Computed values

| compound | space group | system | theory | result | experimental value |
|---|---|---|---|---|---|
| orthorhombic CsPbBr3 | Pnma | (010) surface, 4.5 Å film | HSE06 | ionization potential (IP) 7.0 eV | CsPbBr3 (orthorhombic perovskite, Pnma): ionisation energy 5.61 eV (film, UPS) |
| marcasite-type osmium diphosphide(010) | - | 14.7 Å thick | AM05 | ionization potential (IP) 5.3 eV | - |
| monoclinic BaN2 (barium diazenide) | C2/c | - | optB88-vdW | heat of formation -1.0 eV per atom | formation enthalpy -41 kcal/mol (298 K) |
| YRh2 | Fd-3m | neutral Y-on-Rh antisite, 24-atom cell, Y-rich | SevenNet-l3i5 (machine-learned potential) | energy of formation 0.3 eV | - |